AlSb (F-43m), (110) surface, 10.9 Å film by r2SCAN -> calculated minimum direct band gap 1.408 eV [measured: bulk AlSb (F-43m): smallest direct gap = 2.22 eV (300 K, optical)]
AgCuS (Cmcm), (010) surface, 13.4 Å film by vdW-DF-cx -> calculated minimum direct band gap 0.876 eV [measured: bulk AgCuS (room-temperature orthorhombic (beta), Cmc21): band gap = 0.9 eV (optical diffuse reflectance)]
zinc-blende BP (F-43m), (110) surface, 6.4 Å film by HSE06 -> calculated minimum direct band gap 2.369 eV [measured: BP (F-43m): smallest direct gap = 4.25 eV (film, photo- and electroreflectance)]
ordered CdSe0.5Te0.5 (No. 156), (11-20) surface plane, thickness t = 8.8 Å by HSE06+D3(BJ) -> calculated minimum direct band gap 2.477 eV
BaCdSbF (No. 129), (1 0 0) surface plane, thickness t = 4.6 Å by PBE+D3(BJ) -> calculated minimum direct band gap 0.723 eV
SnGe4Si (P3m1), (11-20) surface, 6.2 Å film, hydrogen-capped by r²SCAN+D3(BJ)-ATM -> calculated minimum direct band gap 1.720 eV
ordered Si0.25Ge0.75 (No. 156), (11-20) surface plane, slab thickness 4.0 Å, H-passivated by PBEsol -> calculated minimum direct band gap 3.084 eV
Sn2PtS3Se3 (No. 8), sheet, layer count 1 by HSEsol -> calculated minimum direct band gap 1.795 eV
NaLiSiH6 (No. 216), (1 1 0) surface plane, thickness t = 7.5 Å by PBE -> calculated minimum direct band gap 1.677 eV
ordered Cd0.5Hg0.5S (No. 31), (1 0 0) surface plane, thickness t = 6.3 Å by r2SCAN -> calculated minimum direct band gap 2.023 eV
polar orthorhombic hafnia (No. 29), (1 0 0) surface plane, thickness t = 5.2 Å by AM05 -> calculated minimum direct band gap 4.093 eV [measured: bulk HfO2 (phase not stated): smallest direct gap = 5.9 eV]
BiSbSTe2 (No. 160), sheet, layer count 1 by HSE06 -> calculated minimum direct band gap 1.305 eV
Hf2ZrTiN4Br4 (Fmm2) by HSEsol -> calculated minimum direct band gap 2.452 eV
InGaSeTe (C2), (100) surface, 12.7 Å film by HSE06@PBE -> calculated minimum direct band gap 1.456 eV
Ga2AlAs3 (No. 44) by HSE06@PBE -> calculated minimum direct band gap 1.393 eV
bismuth selenoiodide (BiSeI) (No. 62), (0 1 0) surface plane, thickness t = 6.3 Å by HSE06@PBE -> calculated minimum direct band gap 2.224 eV [measured: BiSeI (Pnma): smallest direct gap = 1.39 eV (film, room-temperature photoluminescence peak)]